Crystal & Space group & Case & experimental value & Theory & Remark & Result \\
\hline
TiSiC2 & P63mc & - & - & vdW-DF-cx & - & calculated widest gap near the Fermi level 1.144 eV; calculated gap between filled and empty levels 1.144 eV \\
trigonal titanium tin niobium sulfide TiSn$_2$NbS$_8$ & P3m1 & indium replacing tin ($\mathrm{In_{Sn}}$) (site 2 of 2), site fraction 1/6 & - & PBE+D3(BJ) & - & lattice constant a 3.510 Å; lattice constant c 22.82 Å; mean distance from the doped site to its 6 nearest neighbours 2.580 Å; change in volume per atom -0.529 % \\
hexagonal WHfS$_2$Te$_2$ & P-6m2 & neutral vacancy on the sulfur sublattice ($\mathrm{V_{S}}$), 24-atom host supercell, chemical potentials taken from the elemental phases & - & rev-vdW-DF2 & - & formation energy 2.53 eV \\
Ru & - & (10-10) facet, 7.0 Å thick & bulk Ru (P63/mmc): band gap 0 eV (a metal, no gap) & DFT (PBEsol) & - & calculated band gap 0.00 eV \\
monoclinic B$_3$N$_2$As & Cm & - & - & DFT (PBE) & - & lattice constant a 4.714 Å; lattice constant b 8.278 Å; lattice constant c 3.516 Å \\
monoclinic ordered InSe$_{0.75}$S$_{0.25}$ & C2/m & lead replacing indium ($\mathrm{Pb_{In}}$) (site 4 of 4), 6.25% Pb-doped & - & PBE+D3(BJ) & doubtful: the moment doesn't fit the electron count, so bands are partly filled on this k-mesh & net spin moment of the cell 0.766 μB; largest spin moment on one atom 0.104 μB \\
monoclinic indium oxide In$_2$O$_3$ & C2/m & - & In2O3 (Ia-3): formation enthalpy -222.47 kcal/mol, or -1.9294 eV/atom (298 K) & r2SCAN meta-GGA & doubtful: it includes the strain energy of another functional's geometry & formation energy -1.75 eV per atom \\
triclinic VAsO$_5$ & P-1 & - & - & PBE+D3(BJ) & - & formation energy -1.57 eV per atom \\
4H-SiC & P63mc & - & a = 3.1 Å (4H) & r2SCAN meta-GGA & - & lattice constant a 3.077 Å; lattice constant c 10.07 Å \\
monoclinic AgIn intermetallic & C2/m & (100) facet, 14.3 Å thick & - & WC & doubtful: it includes the strain energy of another functional's geometry & surface energy 0.66 J/m² \\
BiTaS2Se2 & Cm & sheet, 2 layers & - & DFT-LDA & - & work function 5.78 eV \\
SnO & Pbcm & sheet, 1 layer & bulk SnO (P4/nmm): smallest direct gap 2.27 eV & rev-vdW-DF2 & - & calculated smallest direct gap 2.203 eV \\
AuAgTe4 & P2/c & - & - & RPBE & - & calculated gap between filled and empty levels 0.000 eV \\
Au & - & (110) facet, 13.3 Å thick & - & PBE+D3(BJ) & - & density of states within about 0.2 eV of the Fermi level 0.278 states/eV per atom \\
tetragonal Zr$_2$Al intermetallic & I4/mcm & neutral vacancy on the aluminum sublattice ($\mathrm{V_{Al}}$), 24-atom host supercell & - & DFT (PBE) & - & mean outward shift of the defect site's first shell of neighbours 0.000 Å; largest shift of a host atom 0.031 Å \\
CdZnSSe & P3m1 & Te substituting for S, 1 in 9 & - & r2SCAN meta-GGA & - & lattice constant a 4.074 Å; lattice constant c 6.812 Å; mean distance from the doped site to its 4 nearest neighbours 2.687 Å; change in volume per atom 2.097 % \\
gallium telluride GaTe & - & nanosheet & - & DFT (PBEsol) & - & electron affinity 3.82 eV \\
hexagonal Mg$_{17}$La$_2$ intermetallic & P6$_3$/mmc & - & - & LAK & doubtful: it includes the strain energy of another functional's geometry & formation energy -0.11 eV per atom \\
trigonal Al$_2$AsBi & P3m1 & neutral arsenic on the aluminum site ($\mathrm{As_{Al}}$) (next to 1 As and 3 Bi), 36-atom host supercell & - & DFT (PBE) & - & mean outward shift of the defect site's first shell of neighbours 0.119 Å; largest shift of a host atom 0.203 Å \\
Co2AsI & P-6m2 & (11-20) surface, 5.4 Å film & - & r2SCAN meta-GGA & - & ionization potential 4.95 eV \\
RuCo2 & P-3m1 & (0001) surface, 18.3 Å film & - & DFT (PBEsol) & not the ground state & surface energy 2.70 J/m² \\
FeAs2 & Pnnm & neutral Fe vacancy, 24-atom cell & - & DFT (PBEsol) & - & mean outward shift of the defect site's first shell of neighbours -0.042 Å; largest shift of a host atom 0.105 Å \\
monoclinic mercury zinc telluride HgZn$_5$Te$_6$ & Cm & (010) facet, 6.5 Å thick & - & PBEsol+D3 & doubtful: it includes the strain energy of another functional's geometry & surface energy 0.52 J/m² \\
GeSb2Se4 & R-3m & (11-20) surface, 5.8 Å film & - & DFT (PBEsol) & - & calculated band gap 0.00 eV \\